| compound | symmetry | experimental value | theory | compression modulus [GPa] |
|---|---|---|---|---|
| Li2WO4 | I-42d | - | r2SCAN meta-GGA | 52 |
| LaMoO₅ | P-1, No. 2 | - | r²SCAN+U | 67 |
| KHg₂InS₄ | I222, No. 23 | - | r2SCAN meta-GGA | 22 |
| RbSr₂IO₆ | R-3, No. 148 | - | r2SCAN meta-GGA | 58 |
| Hf₄Ir₂Pd₂Sn₂SbAs | C2, No. 5 | - | r2SCAN meta-GGA | 150 |
| Cu₃Hf₂Ta₂O₁₂ | Pn-3, No. 201 | - | r²SCAN+U | 227 |
| Cs₂KLuH₆ | Fm-3m, No. 225 | - | r2SCAN meta-GGA | 18 |
| Ni7FeGe8Te8O48 | P-3 | - | r²SCAN+U | 158 |
| LuScMg4Rh4 | Amm2 | - | r2SCAN meta-GGA | 100 |
| Rb₂SnTe₄ | P-1, No. 2 | - | r²SCAN+rVV10 | 12 |
| LiBa₂Sn | Pnma, No. 62 | - | r2SCAN meta-GGA | 17 |
| RuAsP | P2₁2₁2₁, No. 19 | - | r2SCAN meta-GGA | 180 |
| CsCl-type YAg | - | bulk modulus 70.1 GPa (single crystal, from measured single-crystal elastic constants) | r2SCAN meta-GGA | 73 |
| RbHf₃TiN₅ | R3m, No. 160 | - | r2SCAN meta-GGA | 181 |
| Cd3Ga2Te2O12 | I41/acd | - | r2SCAN meta-GGA | 99 |
| Fe2Pt3Al | P2/m | - | r2SCAN meta-GGA | 210 |